Task: estimate the PBEsol result for AmBi (#166).
Answer: Hill-averaged shear modulus G_H 19.70 GPa, Hill-averaged Young's modulus 51.76 GPa, elastic stiffness constant C11 73.80 GPa, elastic stiffness constant C12 22.87 GPa, elastic stiffness constant C13 42.17 GPa and elastic stiffness constant C33 55.17 GPa

Q: What does LDA give for MnAuCu (#107) (remark: doubtful: it includes the strain energy of another functional's geometry)?
A: The formation energy from the elements is 0.1 eV atom⁻¹.

Task: estimate the optB88-vdW result for BiO2 (#15) (+3% biaxial strain in the (100) plane, other dimensions held).
Answer: conduction-band effective mass 0.89 m_0

Task: estimate the PET-OMat-S (machine-learned potential) result for TaRhNi4 (#216).
Answer: formation energy from the elements -0.3 eV atom⁻¹

Q: What does PET-OMat-S (machine-learned potential) give for Rh2CuAl4 (I4/mmm) (remark: without LO-TO splitting)?
A: The ω_max(Γ) is 362 1/cm.

Q: What does HSE03 give for Ni2AgAl3 (P3m1)?
A: The D(E) averaged from about 0.2 eV below to about 0.2 eV above E_F is 0.283 states/eV per atom.

Task: estimate the PBEsol result for MnTcF6 (#225) (no spin).
Answer: energy difference ΔE with respect to the ferromagnetically initialised state 2794 meV per Mn atom

Task: estimate the r²SCAN+D3(BJ) result for MgVI4 (#10) (remark: doubtful).
Answer: conduction-band effective mass 1.25 m_0

Q: What does HSE06+D3(BJ) give for C6H14O5 (#5) (at 6 GPa)?
A: The volume per atom is 6 Å³ per atom.
In experiments on C6H14O5 (C2) at ambient pressure, the volume is 7.92 Å³/atom (296 K, diffraction).

Task: estimate the HSE06+D3 result for N (#136) (at 2 GPa).
Answer: computed energy gap 8.4 eV
In experiments on N2 (Pa-3), the optical gap is 8.5 eV (film, 6 K, VUV absorption).

Task: estimate the DSH result for K3SF (Pm-3m).
Answer: computed energy gap 4.7 eV

Q: What does LDA give for C3H7NO2 (#2) (at 1 GPa)?
A: The conduction-band effective mass is 2.42 m_0.

Q: What does PET-OMat-S (machine-learned potential) give for LaGa2 (#191) (+2% uniaxial strain along [1-100], other dimensions held)?
A: The strain energy E_s is 3.917 meV per atom and the σ (uniaxial, tension positive) is 2.589 GPa.

Q: What does PET-OMat-S (machine-learned potential) give for Ta7Fe (#229)?
A: The longitudinal acoustic velocity (polycrystalline average) is 3.861 km/s, the transverse sound velocity v_t of the polycrystalline aggregate is 1.547 km/s and the Debye temperature from elastic constants is 201.8 K.

Q: What does WC give for cubic CaVO3 (Pm-3m) (remark: doubtful: the k-mesh, or the interpolation on it, may be too coarse)?
A: The magnetic moment is 0.1 μ_B/atom.

Task: estimate the optB88-vdW result for Na2Li2CaBi2 (#166).
Answer: m_h* (harmonic average over directions) 0.144 m_0